DFT results

When LiLaOS (P4/nmm) is calculated with optB88-vdW, the volume is 17.8 Å³/atom.
We ran AM05 on rutile germanium dioxide (uniaxial strain ∥ [001]: +1%) and found that its volume is 9.4 Å³/atom. In experiments on unstrained GeO2 (P42/mnm), the volume is 9.26 Å³/atom (diffraction).
When In4GeS3 (I4/mmm, No. 139) (uniaxial strain ∥ [100]: -1%) is calculated with DFT (r2SCAN), the volume is 22.0 Å³/atom.
We ran DFT-PBEsol on Zr3Te (P4/mmm, No. 123) and found that its volume is 24.4 Å³/atom.
We ran PET-MAD-S 1.6 (machine-learned potential) on Pb3SnS4 (R-3m, No. 166) (at a pressure of 2 GPa) and found that its volume is 25.4 Å³/atom.
When NaCl-type magnesium selenide (uniaxial strain ∥ [111]: -1%) is calculated with DFT (LDA), the volume is 20.0 Å³/atom.
When Ge2SSe3 (Cm, No. 8) is calculated with SevenNet-l3i5+D3(BJ) (machine-learned potential) (remark: doubtful: it relaxed to a cell whose proportions differ from the given one's by over 8%), the volume is 26.6 Å³/atom.
We ran PET-OMat-S (machine-learned potential) on Pd2Co3In3 (P-62m, No. 189) and found that its volume is 17.0 Å³/atom.
When Ag2CdGeS2Te2 (Fmm2) is calculated with DFT (LDA), the volume is 25.5 Å³/atom.
When HfTiMoNi (P4mm) is calculated with hybrid DFT (HSE06), the volume is 15.9 Å³/atom.
We ran hybrid DFT (HSE06) on TiGe (Immm, No. 71) and found that its volume is 16.4 Å³/atom.
We ran DFT-PBEsol on HfRuGa5 (P4/mmm, No. 123) and found that its volume is 16.5 Å³/atom.